First-principles data

Within HSE06, cubic Th3Ni3As4 [#220] is found to have a computed band gap of 1.42 eV. Within r2SCAN, tetragonal Pd2Cu10AgAu11 (102) [#99] is found to have a surface energy of 1.16 J m⁻². Within r2SCAN, Sr4Ru3O12 [R-3] is found to have a maximum local magnetic moment of 1.41 Bohr magnetons, a net magnetization of 0.10 T, an abs(P(EF)) of 100 % and an energy change from FM to the most stable non-FM ordering of -89 meV per magnetic atom. rhombohedral Mo3NH3 (0001) [#166] (another cut) was studied in r²SCAN+rVV10 (remark: perhaps lowered by a distortion), where its surface energy equals 0.28 J m⁻². monoclinic ScZr11N16 (20-3) [#12] (slab: large) was studied in r2SCAN, where its r2SCAN-calculated fluorine adsorption energy ΔE_F equals 0.23 eV. trigonal Li5Ta6Se12 [#157] was studied in r2SCAN, where its shear modulus G equals 44 GPa and its Young's modulus E equals 108 GPa. Within band alignment in G0W0 (on r²SCAN's bands), the (010) surface of NaGeSiN3 [Cc] is found to have a G0W0 ionization potential of the most stable surface of 5.66 eV and a one-shot GW electron affinity at the most stable facet of 1.78 eV. tetragonal MnVO4 [#109] was studied in r²SCAN+U, where its energy change from FM to the most stable non-FM ordering equals 21 meV per magnetic atom. Within r²SCAN+rVV10, orthorhombic InTh5Te4 (100) [#51] is found to have an E_vac − EF of 2.94 eV. Within a learned potential, harmonic, on a structure that the potential relaxed and DFT didn't, triclinic PbBi6O4(PO4)4 [#2] is found to have a MLIP-predicted lowest ω_opt(Γ) (< 0 if imaginary) of 37 1/cm, an ω_max(Γ) (MLIP, no LO-TO splitting) of 1063 1/cm, a phonon ω_min over cell-doubling q (ML potential, < 0 if imaginary) of 28 1/cm, a frequency of the most unstable phonon mode with a machine-learned interatomic potential (negative, or 0 if all modes are stable) of 0 1/cm, a MLIP maximum phonon frequency of 1136 1/cm and a mean phonon frequency ⟨ω⟩ (MLIP) of 403 1/cm. Within r2SCAN, the (110) surface of LaNi4Ru [Cmmm] is found to have an E_vac − EF of 2.67 eV. Within r2SCAN, monoclinic Sr3Ag2As3 [#15] is found to have a formation energy of -0.96 eV/atom. Within G₀W₀@HSE06, cinnabar mercury telluride [#152] (start: HSE06) is found to have a minimum direct G0W0 band gap (HSE06 starting point) of 1.32 eV and an excess of the smallest direct quasiparticle bandgap over the fundamental one in one-shot GW from HSE06 of 0.25 eV. Experimentally, HgTe (zincblende, F-43m) has a band gap of 0.0 eV (298 K, zero-gap, direct). Within PBEsol, tetragonal LaRuOsSi2 [#119] is found to have an average volume per atom of 17.4 Å³/atom. Within r2SCAN, orthorhombic palladium dioxide [#62] is found to have a shear modulus G of 66 GPa and a Young's modulus E of 171 GPa. The (0001) surface of CsHf3ZrN5 [P63mc] was studied in r²SCAN+rVV10, where its surface energy equals 1.40 J m⁻². Within r²SCANh, orthorhombic CaZnO2 [#62] is found to have a computed band gap of 3.56 eV. Within r2SCAN, hexagonal Sc2Ga4O9 (10-10) [#193] is found to have a surface energy of 1.30 J m⁻². rhombohedral AuInS2 [#166] was studied in r2SCAN, where its formation energy equals -0.53 eV/atom. hexagonal ScMn6Ge6 [#191] was studied in r2SCAN, where its formation energy equals -0.29 eV/atom. Within G0W0 with spin-orbit coupling, Al2SbAs [R3m] is found to have a computed band gap of 1.29 eV. Sc3Zr2Bi3 [P63/mcm] was studied in r²SCAN+rVV10, where its crystallographic density Dx equals 8.18 g/cm3, its E_coh equals 4.68 eV/atom and its D(EF) equals 0.454 per eV per atom. VW6MnZn8Al16 [Pm] was studied in r²SCAN+rVV10, where its formation energy equals -0.15 eV/atom. Within r2SCAN, hexagonal lithium peroxide [#189] is found to have a stabilisation energy of the self-trapped hole relative to the delocalised hole of 0.84 eV and an energy of the self-trapped hole level above the valence band maximum of 2.64 eV. monoclinic Sr2TaN3 [#15] was studied in r2SCAN, where its formation energy equals -1.36 eV/atom. monoclinic Ba3Ca2Si2N6 [#15] was studied in r2SCAN, where its bulk modulus B equals 83 GPa. Within r2SCAN, the H_i defect in tetragonal Nb2MoSb [#131] (remark: in a cell of 8 atoms) is found to have an Eb of one added H atom of -0.24 eV and a relaxation volume Ω_rel of an interstitial hydrogen atom of 3.2 Å^3. trigonal Ba2SrMg2Cu2P4 (10-12) [#164] was studied in r2SCAN, where its ionization potential equals 2.58 eV. chalcopyrite GaAlN2 was studied in HSE06, where its computed Eg^dir equals 4.23 eV and its computed electronic band gap Eg with SOC included equals 4.23 eV. Within r2SCAN, orthorhombic LiMg4CrF12 [#18] (remark: the magnetic order is undecided) is found to have a maximum local magnetic moment of 2.40 Bohr magnetons, a net magnetization of 0.18 T and an energy change from FM to the most stable non-FM ordering of 0.0 meV per magnetic atom. cubic In2Sn2O7 (211) [#227] was studied in r2SCAN, where its surface energy equals 1.49 J m⁻². beta-YAl3 [R-3m] was studied in r2SCAN, where its formation energy equals -0.47 eV/atom. When YAl3 (P63/mmc) is measured, the formation enthalpy is -185.6 kJ/mol (Calvet calorimetry).